crystal, symmetry, case, functional, remark, result, experimental value
HfNb5N6, P-6m2, -, MACE-MPA-0 (machine-learned potential), -, bulk modulus B 343 GPa, -
SiO₂, No. 14, +0.75% biaxial strain in the (100) plane, GGA-PBEsol, -, computed lowest direct bandgap 5.565 eV, "unstrained SiO2 (P42/mnm): optical gap 8.75 eV (single crystal, 290 K, optical absorption threshold)"
Ra2Zn4AsP3, Amm2, -, HISS, -, computed lowest direct bandgap 1.281 eV, -
Ta₂ZrMoC₄, No. 47, -, PET-OMat-S (machine-learned potential), -, GH 175.3 GPa; Hill-averaged Young's modulus 437.9 GPa; Poisson's ratio (Hill) 0.249; longitudinal sound velocity vl (polycrystalline) 6.952 km s⁻¹; transverse wave speed cT in a polycrystalline solid 4.018 km s⁻¹; Debye temperature (elastic) 589.8 K, -
SrPdBr₆, No. 166, -, r²SCAN, -, E_f -1.19 eV atom⁻¹, -
B3N2P, I-4m2, -2.4% uniaxial strain along [110], r2SCANh, -, computed lowest direct bandgap 2.491 eV, -
MgCrO4, Cmcm, -, GGA-PBEsol, without LO-TO splitting, highest Γ-point phonon frequency 1000 1/cm, -
GeV₃C₃Sn, No. 38, -, PBEsol+DMFT, -, largest persistent d-electron local moment in the paramagnet 0.260 μ_B; largest instantaneous d-electron local moment 1.772 μ_B; ratio of the quasiparticle effective mass to the band mass 1.219, -
Zr₃HfCN₃, No. 99, -, MACE-MPA-0 (machine-learned potential), without LO-TO splitting, highest Γ-point phonon frequency 493 1/cm, -
Cd₄ZnSe₂Te₃, No. 160, -, optB88-vdW, doubtful: it includes the strain energy of another functional's geometry, E_f -0.48 eV atom⁻¹, -
D022 VAl₃, -, -, DFT-LDA, without LO-TO splitting, highest Γ-point phonon frequency 404 1/cm, -
In4N3Sb, Pmm2, -, GGA-PBEsol, -, E_f 0.17 eV atom⁻¹, -
Sc₂S₃, No. 148, -, DD-RSH-CAM, -, computed VBM–CBM gap 2.84 eV, Sc2S3 (Fddd): band gap 2.8 eV
PdAuCuSn2, P3m1, -, PET-MAD-S 1.6 (machine-learned potential), -, GH 18.92 GPa; Hill-averaged Young's modulus 53.21 GPa; c11 122.6 GPa; c12 89.33 GPa; c13 63.78 GPa; c33 173.8 GPa, -
KAg₃ZrSe₄, No. 215, -0.8% uniaxial strain along [110], r²SCAN, -, atomic volume 30.3 Å³ per atom, -
HgZn4S5, I-4, -, r²SCAN, -, computed VBM–CBM gap 1.90 eV, -